Computed values

Q: What does r²SCAN+rVV10 give for FrMnCl3 [P63/mmc] (remark: not the ground state)?
A: The electron effective mass is 1.56 m_e.

Task: estimate the DFT (PBEsol) result for ScGa6AlN8 [P-42m].
Answer: static ε_r 11

Task: estimate the DFT (PBEsol) result for In2Al2P3As [P3m1] (remark: doubtful).
Answer: static ε_r 12

Task: estimate the DFT (PBEsol) result for Ca2Rh3P [R-3m].
Answer: ΔE_f -0.7 eV per atom

Q: What does DFT (r2SCAN) give for Cs2AuAs [Cmcm] (+1.5% biaxial strain in the (001) plane) (remark: doubtful)?
A: The static ε_r is 13.

Task: estimate the DFT (r2SCAN) result for silver hexafluoroantimonate [R-3] (at 12 GPa) (remark: without LO-TO splitting).
Answer: top zone-centre optical mode 681 1/cm

Task: estimate the sX-LDA result for Ga2SeTe2 [Cc] (-1.5% biaxial strain in the (010) plane, other dimensions held).
Answer: calculated band gap E_g 1.6 eV
Measurements on unstrained Ga2SeTe2 (defect zincblende with ordered vacancy planes, F-43m) find a band gap of 1.22 eV (optical transmission and reflectance).

Task: estimate the hybrid DFT (HSE06) result for ZnSnBi2 [I-42d] (+1.5% uniaxial strain along [001], other dimensions held).
Answer: density of electronic states g(E) within roughly 0.2 eV on either side of the Fermi level 0.025 states/eV per atom, strain energy per atom 1.420 meV atom⁻¹ and uniaxial normal stress (compression negative) 0.858 GPa

Q: What does hybrid DFT (HSE06) give for CaAg3B [P-6m2] (on the lattice of CaPt3B)?
A: The calculated band gap E_g is 0.0 eV.

Task: estimate the DFT (r2SCAN) result for AgMg2Ga [R3m].
Answer: lowest ω_opt(Γ) (< 0 if imaginary) 64.23 1/cm

Q: What does PET-OMAD-S (machine-learned potential) give for Pb2SeS [C2/m]?
A: The Debye temperature Θ_D from the average sound velocity is 189.5 K.

Task: estimate the HISS result for MgCdSc8Zr2 [I4/mmm].
Answer: density of electronic states g(E) within roughly 0.4 eV on either side of the Fermi level 0.962 states/eV per atom

Q: What does hybrid DFT (HSE06) give for Mn2NiMoO6 [R3] (remark: doubtful)?
A: The largest single-site spin moment (m_max) is 4.136 μB.

Task: estimate the DFT (r2SCAN) result for zinc diphosphide [Pna21].
Answer: calculated band gap E_g 1.7 eV
Experimentally, ZnP2 (P41212) has a band gap of 2.14 eV (300 K, indirect absorption edge).

Q: What does DFT-LDA give for CdAlAsS [R3m] (remark: without LO-TO splitting)?
A: The top zone-centre optical mode is 414 1/cm.

Task: estimate the hybrid DFT (HSE06) result for Ni3Ga2Al [P4/mmm].
Answer: V/N 12 Å3/atom

Q: What does hybrid DFT (HSE06) give for BaTiMnP2O [Pmmm] (remark: doubtful; without LO-TO splitting)?
A: The top zone-centre optical mode is 555 1/cm.

Q: What does DFT (r2SCAN) give for MgLuAlO4 [Imma]?
A: The V/N is 12 Å3/atom.

Q: What does DFT (r2SCAN) give for In3Al4P7 [R3m]?
A: The calculated band gap E_g is 1.6 eV.

Q: What does DFT (r2SCAN) give for In6Bi2SbTe2Se [Cm] (remark: doubtful: the cell and its end members may not have kept one structure)?
A: The excess enthalpy over a mechanical mixture of C2/m In6Sb3Te2Se and C2/m In6Bi3Te2Se is -0.472 meV atom⁻¹.

Task: estimate the MACE-MPA-0 (machine-learned potential) result for BaSrPtGa [R3m].
Answer: lowest ω_opt(Γ) (< 0 if imaginary) 56.18 1/cm

Q: What does r²SCAN+SOC give for HfSeH2 [Pmn21] (+2% uniaxial strain along [100], other dimensions held)?
A: The strain energy per atom is 3.390 meV atom⁻¹ and the uniaxial normal stress (compression negative) is 4.438 GPa.

Q: What does hybrid DFT (HSE06) give for Zr4WCr [P4/mmm]?
A: The ΔE_f is 0.2 eV per atom.

Task: estimate the DFT (r2SCAN) result for TaPt2 [Cmcm] (-0.75% uniaxial strain along [100]).
Answer: density of electronic states g(E) within roughly 0.2 eV on either side of the Fermi level 0.385 states/eV per atom, strain energy per atom 3.909 meV atom⁻¹ and uniaxial normal stress (compression negative) -3.065 GPa

Task: estimate the r²SCAN+rVV10 result for In3Al2P4Sb [R3m].
Answer: electron effective mass 0.12 m_e

Task: estimate the DFT (PBEsol) result for CsAcTeSe [R3m] (-1% uniaxial strain along [11-20]).
Answer: V/N 41 Å3/atom

Q: What does LAK give for Cs4TlBr5 [I4] (remark: doubtful)?
A: The directional harmonic mean hole mass ⟨1/m_h*⟩⁻¹ is 2.196 m_e.

Q: What does HSE12s+SOC give for LaCu3Al2 [P6/mmm]?
A: The V/N is 18 Å3/atom.

Q: What does DFT (PBEsol) give for Ca2Rh2Hg [Immm] (on the lattice of Ca2Rh2Zn)?
A: The lowest ω_opt(Γ) (< 0 if imaginary) is 64.92 1/cm.

Q: What does DFT (r2SCAN) give for Sc2Co3Ga [R-3m] (+1% uniaxial strain along [1-100])?
A: The lowest ω_opt(Γ) (< 0 if imaginary) is 85.96 1/cm.

Task: estimate the AM05 result for Ag4SnIn [P4/mmm].
Answer: density of electronic states g(E) within roughly 0.2 eV on either side of the Fermi level 0.264 states/eV per atom

Q: What does BLYP give for Na2Bi2O2SSe [P4mm] (-0.75% uniaxial strain along [001])?
A: The V/N is 21 Å3/atom.